Calculated properties

In the lab, BaSO4 (Pnma) shows a = 8.872, b = 5.452, c = 7.149 Å (powder XRD at ambient conditions, on the paper's own axes). Within revPBE+D3, baryte (BaSO4) is found to have a cell length a of 8.921 Å, a lattice parameter b of 5.520 Å and a lattice parameter c of 7.212 Å.

Measurements on ScN (Fm-3m) find a = 4.505 Å (NaCl type). Within RPBE, rock-salt ScN is found to have a cell length a of 4.545 Å.

When RbTiO(PO4) (Pna21) is measured, a = 12.963, b = 6.503, c = 10.562 Å (293 K, diffraction, on the paper's own axes). Within PBE0, RTP (RbTiO(PO4)) is found to have a cell length a of 12.985 Å, a lattice parameter b of 6.520 Å and a lattice parameter c of 10.547 Å.

As measured, Li2CdGeS4 (Pmn21) has a = 7.737, b = 6.85, c = 6.369 Å (296 K, diffraction, on the paper's own axes). wurtz-stannite Li2CdGeS4 was studied in GGA-PBEsol, where its cell length a equals 7.712 Å, its lattice parameter b equals 6.816 Å and its lattice parameter c equals 6.364 Å.

In the lab, Si (Fd-3m) shows a = 5.43 Å (diamond, 300 K). Si-I was studied in GGA-PBEsol, where its cell length a equals 5.434 Å.

When NbB (Cmcm) is measured, a = 3.297, b = 8.722, c = 3.165 Å (on the paper's own axes). Within revPBE+D3, CrB-type NbB in Cmcm is found to have a cell length a of 3.256 Å, a lattice parameter b of 8.624 Å and a lattice parameter c of 3.126 Å.

Ba2 Cl1 Cs1 S4 Sn1 in P2_1/c, #14 was studied in r2SCAN0, where its cell length a equals 10.009 Å, its lattice parameter b equals 8.879 Å, its lattice parameter c equals 12.644 Å and its β angle equals 90.87 °.

When Ni3(BO3)2 (Pnnm) is measured, a = 4.459, b = 5.396, c = 8.297 Å (diffraction, on the paper's own axes). Within RPBE, kotoite-type Ni3(BO3)2 is found to have a cell length a of 4.517 Å, a lattice parameter b of 5.554 Å and a lattice parameter c of 8.459 Å.

When LiGaO2 (Pna21) is measured, a = 5.402, b = 6.372, c = 5.007 Å (orthorhombic wurtzite-like, 300 K, Pna21 setting, on the paper's own axes). LiGaO2 in Pna21 was studied in r2SCAN meta-GGA, where its cell length a equals 5.394 Å, its lattice parameter b equals 6.350 Å and its lattice parameter c equals 5.007 Å.

Within BEEF-vdW, β-K3AlF6 is found to have a cell length a of 13.673 Å and a lattice parameter c of 8.812 Å.

Experimentally, V5O9 (P-1) has a = 5.47 Å (four-circle X-ray diffraction, on the paper's own axes). Magnéli phase V5O9 was studied in optB86b-vdW, where its cell length a equals 5.464 Å, its lattice parameter b equals 7.009 Å, its lattice parameter c equals 8.353 Å, its unit cell angle ∠(b, c) equals 69.20 °, its β angle equals 75.22 ° and its angle between the a and b axes equals 70.88 °.

Measurements on LiSrBO3 (P21/c) find a = 6.476, b = 6.684 Å (diffraction, on the paper's own axes). Within MS2, LiSrBO3 in P21/c is found to have a cell length a of 6.502 Å, a lattice parameter b of 6.675 Å, a lattice parameter c of 7.708 Å and a β angle of 122.97 °.

When LaIn3 (Pm-3m) is measured, a = 4.739 Å. LaIn3 in Pm-3m was studied in RPBE, where its cell length a equals 4.854 Å.

When Ag3 Cu1 S2 (I41/amd) is measured, a = 8.663, c = 11.743 Å (jalpaite). Ag3 Cu1 S2 in I4_1/amd, #141 was studied in DFT-LDA, where its cell length a equals 7.932 Å and its lattice parameter c equals 12.522 Å.

Measurements on GdRu2 (P63/mmc) find a = 5.276, c = 8.904 Å (MgZn2 type (C14)). Within revPBE, hexagonal Laves phase GdRu2 is found to have a cell length a of 5.306 Å and a lattice parameter c of 9.034 Å.

As measured, Cu3SbSe4 (I-42m) has a = 5.654, c = 11.256 Å (298 K). famatinite-type Cu3SbSe4 was studied in optB88-vdW, where its cell length a equals 5.725 Å and its lattice parameter c equals 11.428 Å.

Measurements on Cs1 Gd1 Hg1 Se3 (Cmcm) find a = 4.238, b = 15.73, c = 11.011 Å (153 K, diffraction, on the paper's own axes). Within AM05, Cs1 Gd1 Hg1 Se3 in Cmcm, #63 is found to have a cell length a of 4.279 Å, a lattice parameter b of 16.180 Å and a lattice parameter c of 11.042 Å.

B3 Na1 O5 in P2_1/c, #14 was studied in vdW-DF-cx, where its cell length a equals 8.943 Å, its lattice parameter b equals 11.128 Å, its lattice parameter c equals 12.158 Å and its β angle equals 89.87 °.

As measured, Bi2 Ge3 O9 (P63/m) has a = 7.006, c = 9.786 Å (diffraction). Within HSE06 hybrid DFT, Bi2 Ge3 O9 in P6_3/m, #176 is found to have a cell length a of 7.053 Å and a lattice parameter c of 10.016 Å.

In the lab, Eu1 Ge1 Li2 S4 (I-42m) shows a = 6.545, c = 7.696 Å (tetragonal, 173 K). Within AM05, Eu1 Ge1 Li2 S4 in I-42m, #121 is found to have a cell length a of 6.515 Å and a lattice parameter c of 7.523 Å.

wolframite-type MnMoO4 was studied in HSEsol, where its cell length a equals 4.758 Å, its lattice parameter b equals 5.710 Å, its lattice parameter c equals 4.896 Å and its β angle equals 90.63 °.

In experiments on YbAl2 (Fd-3m), a = 7.884 Å (powder XRD). Within vdW-DF3-opt2, C15 YbAl2 is found to have a cell length a of 7.821 Å.

As measured, CaF2 (Fm-3m) has a = 5.46 Å (host lattice for dilute Eu2+ doping). CaF2 in Fm-3m was studied in revTPSS, where its cell length a equals 5.467 Å.

In the lab, Cr3Ga (Pm-3n) shows a = 4.645 Å (Cr3Si type). A15 Cr3Ga was studied in rVV10, where its cell length a equals 4.612 Å.